First-principles data

According to PBEsol, ordered W₀.₂₅Mo₀.₇₅ (space group P2/m, No. 10) (+1.5% uniaxial deformation along [100]) has an electronic density of states near the Fermi level (within about 0.2 eV) of 0.574 states/eV per atom, a mean carrier speed at the Fermi energy of 7.140 10⁵ m/s, an energy relative to the unstrained structure of 2.750 meV/atom and a uniaxial normal stress (compression negative) of 4.391 GPa. At the PET-MAD-S 1.6 (machine-learned potential) level, ordered CoP₀.₅As₀.₅ (space group Pmc2₁, No. 26) shows a volume per atom of 12.2 A^3/atom. According to PET-OMat-S (machine-learned potential), wolframite NiO₄W (+0.75% (001) biaxial strain) has a volume per atom of 11.3 A^3/atom. In experiments on unstrained NiO4W (P2/c), the volume is 10.65 Å³/atom (diffraction). At the PBEsol level, wurtzite CdSe (+3% [0001] uniaxial strain, lateral dimensions fixed) shows an average nearest-neighbour interatomic distance of 2.652 angstrom, a smallest first-neighbour distance of selenium of 2.652 angstrom and a longest Se bond length in the first coordination shell of 2.672 angstrom.